First-principles data

Calculations on MoWS4 (P-6m2) with rev-vdW-DF2 yield a volume of 17.9 Å³/atom.

Calculations on yttrium aluminum oxide (YAl<sub>3</sub>O<sub>6</sub>) (No. 146) with r2SCAN meta-GGA yield a volume of 9.6 Å³/atom.

With DFT-LDA, we obtain for SbB<sub>3</sub>N<sub>4</sub> (No. 25) a volume of 12.4 Å³/atom.

With DFT (PBE), we obtain for ordered Sn<sub>0.5</sub>Si<sub>0.5</sub>Se<sub>2</sub> (No. 42) a volume of 34.6 Å³/atom.

Calculations on lead titanium tantalum oxide (Pb<sub>2</sub>TiTaO<sub>6</sub>) (No. 123) (-0.8% uniaxial strain along [110]) with DFT-LDA yield a volume of 12.4 Å³/atom.

Calculations on HgZnS2 (Cm) (-0.75% biaxial strain in the (010) plane) with PBEsol+D3(BJ) yield a volume of 21.7 Å³/atom.

Calculations on SiO<sub>2</sub> (No. 5) (-3% uniaxial strain along [010]) with DFT (PBEsol) yield a volume of 17.0 Å³/atom. Experimentally, unstrained SiO2 (P3221) has a volume of 12.58 Å³/atom (298 K, diffraction).

Calculations on the Ag-Ga-Sn compound AgGaSn (No. 107) with MACE-MPA-0 (machine-learned potential) yield a volume of 21.6 Å³/atom.

Calculations on Cs2Te (Fm-3m) with DFT (PBE) yield a volume of 61.1 Å³/atom.

Calculations on ordered Ga<sub>0.5</sub>Al<sub>0.5</sub>Sb (No. 160) with DFT-LDA yield a volume of 28.1 Å³/atom.

With DFT-LDA, we obtain for ordered In<sub>0.5</sub>Al<sub>0.5</sub>N (No. 156) a volume of 12.7 Å³/atom.

Calculations on ordered BiTe<sub>0.25</sub>Se<sub>0.75</sub> (No. 166) with DFT-LDA yield a volume of 28.0 Å³/atom.